## CsCl-type IrAl
PBEsol results
directionally averaged bare plasma frequency: 4.402 eV
direction-averaged resistivity scaling figure of merit (ρ0λ): 22.76 10⁻¹⁶ Ω m²

## Al2InN3 [P-3m1, trigonal]
optB88-vdW results
electron effective mass: 0.36 m_e

## GaBPSb [P3m1]
PBE results
orientationally averaged effective hole mass (harmonic average): 0.219 m_e

## InGaTe2 [P4/mmm]
r2SCAN+rVV10 results
average volume per atom: 27.5 Å³/atom

## zinc-blende ZnSe [F-43m, cubic]
PBEsol results
cell parameter a: 5.641 Å
density: 5.342 g/cc
mean NN distance: 2.443 Å
observed: a = 5.67 Å (298 K), density 5.27 g/cm³ (zincblende)

## Pt2Al3 [P-3m1, trigonal]
MEAM (force field) results
average volume per atom: 16.2 Å³/atom

## Zr2HfCN2 [I4/mmm, tetragonal]
PBEsol results
density: 9.283 g/cc
mean NN distance: 2.276 Å
cell parameter a: 3.231 Å
c lattice constant: 13.74 Å
average distance from the Zr site to its 6 nearest neighbors: 2.288 Å

## LuRu2Si2 [I4/mmm, tetragonal]
PBEsol results
average volume per atom: 15.9 Å³/atom
observed: volume 16.11 Å³/atom (diffraction)

## shandite-type Ni3Sn2S2 [R-3m, rhombohedral]
PBEsol results
average volume per atom: 15.8 Å³/atom
observed: volume 16.25 Å³/atom (diffraction)

## TaWMoIr [F-43m, cubic]
MACE-MPA-0 (machine-learned potential) results
longitudinal wave velocity of the polycrystalline aggregate: 4.428 km s⁻¹
speed of sound (shear waves, polycrystal): 1.554 km s⁻¹
Debye temperature from elastic wave velocities: 208.6 K

## zinc-blende cadmium telluride [F-43m, cubic], at 8 gigapascals
Stillinger-Weber (force field) results
average volume per atom: 27.8 Å³/atom
observed: CdTe (F-43m) at ambient pressure: volume 34.01 Å³/atom (diffraction)

## cubic cadmium sulphide [F-43m, cubic], +2% biaxial strain parallel to (111), zero out-of-plane strain
r2SCAN results
calculated band gap Eg: 1.42 eV
observed: unstrained CdS (sphalerite, F-43m): band gap 2.42 eV (298 K)

## zinc germanium nitride [R-3m, rhombohedral]
PBEsol results
electron effective mass: 0.43 m_e

## fluorite-type PtSn2
r2SCAN results
average volume per atom: 22.7 Å³/atom
observed: volume 22.25 Å³/atom (diffraction)

## CsCl-type OsAl
PBEsol results
average volume per atom: 13.4 Å³/atom

## MoHfC2 [P-3m1, trigonal], using the MoVC2 cell parameters
LDA results
density of states within about 0.2 eV of the Fermi energy: 0.645 states/eV per atom
mean Fermi velocity ⟨vF⟩: 3.285 10⁵ m/s